First-principles data

compound	symmetry	case	method	remark	result	experimental value
tetragonal HfNb2Mo	P4/mmm	-	DFT-LDA	-	density of states within about 0.2 eV of the Fermi level 1.233 states/eV per atom; mean Fermi velocity 4.123 10⁵ m/s	-
orthorhombic In3AlAs3Sb	Pmm2	-	SCAN	doubtful: the gap is so narrow that the bands may be inverted	electron effective mass 0.02 m_e	-
orthorhombic tin selenide	Pnma	-0.8% [100] uniaxial strain	r²SCAN+rVV10	-	lowest optical phonon at the zone centre (negative if imaginary) 35.25 cm⁻¹	-
rhombohedral Cd3HgTe4	R3m	-	r2SCAN meta-GGA	without LO-TO splitting	highest zone-center phonon 154 cm-1	-
orthorhombic InGaPAs	Pmc21	-	DFT (PBEsol)	-	theoretical smallest direct gap 0.482 eV	-
trigonal Mg2Al2S3Te2	P-3m1	(0001) biaxial strain, ε = -2.4%	HSE06+D3	-	lowest optical phonon at the zone centre (negative if imaginary) 30.01 cm⁻¹	-
tetragonal W5Fe	P4/mmm	-	r2SCAN meta-GGA	-	density 17.69 g/cm³; mean distance to the nearest neighbour 2.694 Å; lattice constant a 3.153 Å; lattice constant c 9.204 Å; mean distance from the W site to its first shell of neighbours 2.868 Å	-
tetragonal Ir2RhNi	I-4m2	-	DFT (PBEsol)	-	density of states within about 0.2 eV of the Fermi level 1.216 states/eV per atom; mean Fermi velocity 3.571 10⁵ m/s; shear modulus (Hill average) 175.2 GPa; Young's modulus (Hill average) 446.0 GPa; elastic constant C11 482.8 GPa; elastic constant C12 252.3 GPa	-
LiRuBi2O6	R3	-	DFT (PBEsol)	not the ground state	formation energy -1.30 eV/atom	-
tetragonal Ba2TaO4	I4/mmm	-	SevenNet-0 (machine-learned potential)	-	volume 16.7 Å³/atom	-
cubic Ba2OsH6	Fm-3m	-	evGW@r²SCAN	-	theoretical band gap 3.69 eV	-
monoclinic NbTa2C3	C2/m	-	r²SCAN+SOC	-	density of states within about 0.4 eV of the Fermi level 0.318 states/eV per atom	-
YScO2	R-3m	-	DFT (PBEsol)	-	lowest optical phonon at the zone centre (negative if imaginary) 142.1 cm⁻¹	-
τ-manganese aluminum	-	+1% [100] uniaxial strain	BEEF-vdW	-	lowest optical phonon at the zone centre (negative if imaginary) 283.9 cm⁻¹	-
gamma′-Ni3Al	Pm-3m	-	MS0	-	density of states within about 0.2 eV of the Fermi level 0.375 states/eV per atom; mean Fermi velocity 3.608 10⁵ m/s; spin polarisation near the Fermi level -49.41 %; largest spin moment on one atom 0.381 μB	ordered moment 0.075 μB (cubic Cu3Au type (L1_2), for Ni, magnetisation)
tetragonal MgAgVO4	I-4	-	DFT (PBEsol)	-	elastic constant C13 40.39 GPa; elastic constant C33 65.18 GPa; elastic constant C44 17.55 GPa; Poisson's ratio (Hill average) 0.356; longitudinal speed of sound in a polycrystal 4.447 km/s; transverse speed of sound in a polycrystal 2.103 km/s	-
trigonal MgCdZn2Te4	P3m1	-	r²SCAN+D3(BJ)	-	electron effective mass 0.13 m_e	-
monoclinic PtPdIn	C2/m	-	r²SCAN+SOC	-	volume 16.6 Å³/atom	-
monoclinic GaTe	C2/m	-	rVV10	-	lowest optical phonon at the zone centre (negative if imaginary) 38.70 cm⁻¹	-
tetragonal HgZnTe2	P-4m2	(001) biaxial strain, ε = +3%	SOGGA11-X	-	theoretical band gap 2.38 eV	-
cadmium telluride	-	+3% shear deformation between [001] and [110]	r2SCAN meta-GGA	-	energy relative to the unstrained cell 1.966 meV/atom; shear stress 0.595 GPa	-
monoclinic SrZrAs2O8	C2/m	-	HSE06 hybrid DFT	-	theoretical band gap 5.47 eV	-
tetragonal BaSrAg2Te2F2	P4mm	-	DFT (PBEsol)	-	electron effective mass 0.23 m_e	-
D022 Pd3In	-	under 7.5 GPa pressure	r2SCAN meta-GGA	-	lowest optical phonon at the zone centre (negative if imaginary) 146.7 cm⁻¹	-
orthorhombic Ir3PtAl4	Pmmm	-	DFT (PBEsol)	-	bulk modulus 234 GPa	-
monoclinic MgHgZn3S3Te2	Cm	-	DFT (PBEsol)	-	formation energy -0.61 eV/atom	-
BaSr3Li3AgAs4	Cm	-	r2SCAN meta-GGA	doubtful	electron effective mass 0.42 m_e	-
orthorhombic tantalum diboride	Pmmn	-	PET-OMAD-S (machine-learned potential)	-	volume 10.2 Å³/atom	TaB2 (P6/mmm): volume 8.93 Å³/atom (diffraction)
tetragonal VRu2Si	P4/mmm	-	PET-OMAD-S (machine-learned potential)	-	shear modulus (Hill average) 127.6 GPa; Young's modulus (Hill average) 330.1 GPa; elastic constant C11 418.6 GPa; elastic constant C12 180.0 GPa; elastic constant C13 203.8 GPa; elastic constant C33 386.2 GPa	-
monoclinic In4Ga2AlAsSb6	Cm	-	PET-MAD-S 1.6 (machine-learned potential)	-	longitudinal speed of sound in a polycrystal 3.818 km/s; transverse speed of sound in a polycrystal 2.119 km/s; elastic Debye temperature 223.0 K	-
Ca3MgAg2	P4/mmm	-	PET-MAD-S 1.6 (machine-learned potential)	-	lowest optical phonon at the zone centre (negative if imaginary) 61.44 cm⁻¹	-
In3GaPAs3	R3m	-	DFT (PBEsol)	-	bulk modulus 60 GPa	-